Calculated properties

trigonal Mo3WAs8Te8(0001) surface [P3m1, No. 156] by r²SCAN+rVV10 → surface energy 0.17 J/m2
CsTlTi4V6O24 [R-3], temperature: 300 by HSE06 hybrid DFT → lattice thermal conductivity along c at 300 K by the Boltzmann equation in HSE06 1.50 W/(m K)
rhombohedral SiB2S3 [R-3m, No. 166] by HSE06 hybrid DFT → calculated band gap 0.28 eV
cubic CdSe [F-43m, No. 216], wavelength: 630, thickness: 500, diameter: 5, bias: 0, gap: HSE06, bands: semilocal by a photodiode's simulation (drift-diffusion, with HSE06's gap and AMSET on r²SCAN's bands) → photodiode bandwidth 31.71 GHz, quantum efficiency at 630 nm 93 %, bandwidth-efficiency product 29.62 GHz, saturation current density 3657.1 A/cm²
NiSi(BO3)2 [R-3] by r²SCAN+U → bulk modulus 207 GPa
monoclinic SnZr3O8 [Pc, No. 7] by a calculation of effective masses (r²SCAN on HSE06's structure, without spin-orbit coupling) (remark: or more) → hole mass in the heaviest direction 50 mₑ
NaCl-type SnSe by r²SCAN+rVV10 → volume 26.8 Å³/atom; vs observed: volume = 27.27 Å³/atom (diffraction)
cubic Li3HSe [Pm-3m, No. 221], temperature: 300, grain: 20 by Boltzmann equation in PET-MAD, on a structure that the potential relaxed and DFT didn't → mean width of the phonons, as a share of their frequency, at 300 K by the Boltzmann equation in a learned potential 14.68 %
cubic AlCsO2(100) surface [Fd-3m, No. 227] by r2SCAN meta-GGA → surface energy 1.19 J/m2
HgThTeO6 [P212121] by DFT (PBEsol) → bulk modulus 110 GPa
trigonal GaHg3Er2(10-13) surface [P3m1, No. 156] by r2SCAN meta-GGA → surface energy 1.05 J/m2
SiBS3 [Cmc21] by MPB, on r²SCAN with the gap of HSE06 → shortest wavelength at which a waveguide's dispersion is anomalous 722 nm